Formula; Symmetry; Case; Theory; V/N [Å³ per atom]; experiment
Ca3SiO; Pnma, #62; ε_biax = +0.5% in the (010) plane; PET-MAD-S 1.6 (machine-learned potential); 21; unstrained Ca3SiO (Pnma): volume 20.98 Å³/atom (diffraction)
TaIr3; I4/mmm, #139; -; HSE; 15; TaIr3 (Pm-3m): volume 14.70 Å³/atom (diffraction)
InAl2B2As5; R3m, #160; -; N12; 20; -
La2PAs; Imma, #74; -; GGA-PBEsol; 28; -